hybrid DFT (HSE06) gives BP in Fmm2 a theoretical E$_{g}$^dir of 1.297 eV. Measurements on BP (F-43m) find a smallest direct gap of 4.25 eV (film, photo- and electroreflectance).
DFT (r2SCAN) predicts that NbZnLi₂O₄ in P6̄m2 (using the Li₂ZnVO₄ cell parameters) has a theoretical E$_{gap}$ of 0.00 eV.
GFN1-xTB (tight binding) predicts that GeSiC2 in P-4m2 (-0.75% biaxial strain in the (001) plane) has a direction-averaged hole mass m$_{h}$ (harmonic mean) of 0.661 m_e, an energy difference ΔE with respect to the unstrained lattice of 1.360 meV/atom and a mean in-plane stress σ$_{∥}$ (positive = tensile) of -2.470 GPa.
DFT-PBE gives Cd2Co12Si7 in P-6 a V/N of 12.3 Å3/atom.
DFT-PBEsol predicts that rock-salt SrTe in Fm-3m (-1.5% biaxial strain in the (001) plane) has a theoretical E$_{gap}$ of 1.46 eV. When unstrained SrTe (Fm-3m) is measured, the smallest direct gap is 3.6 eV (optical spectroscopy).
PET-OMAD-S (machine-learned potential) gives SnSi$_{3}$CGe$_{3}$ in Pmm2 a compression modulus of 85 GPa.
PET-OMat-S (machine-learned potential) predicts that Co2P in Fm-3m (+2.25% biaxial strain in the (001) plane, other dimensions held) (remark: without LO-TO splitting) has a highest optical phonon frequency at Γ of 366 cm-1.
PBE+SOC predicts that PbSnSSe in R3m (+0.8% (0001) biaxial strain) has an energy difference ΔE with respect to the unstrained lattice of 0.868 meV/atom and a mean in-plane stress σ$_{∥}$ (positive = tensile) of 0.567 GPa.
DFT (LDA) predicts that CoNi$_{4}$Si$_{10}$ (cobalt nickel silicide) in I4/mmm (+1% (001) biaxial strain) has a density of states within about 0.4 eV of the Fermi energy of 0.252 states/eV per atom.
PET-MAD-S 1.6+D3(BJ) (machine-learned potential) gives HfZrGe2O8 in Pmm2 a V/N of 10.5 Å3/atom.
DFT (r2SCAN) gives the Ga-Ru-Al compound GaRu$_{2}$Al in Fm$\bar{3}$m (in the GaNi$_{2}$Al lattice) a lowest optical phonon frequency at Γ (imaginary shown as negative) of 239.0 cm-1.
DFT-PBEsol gives AlTiNbO$_{6}$ (aluminum titanium niobium oxide) in P4$_{2}$nm (uniaxial strain ∥ [110]: +3%, transverse dimensions constant) a theoretical E$_{g}$^dir of 1.904 eV.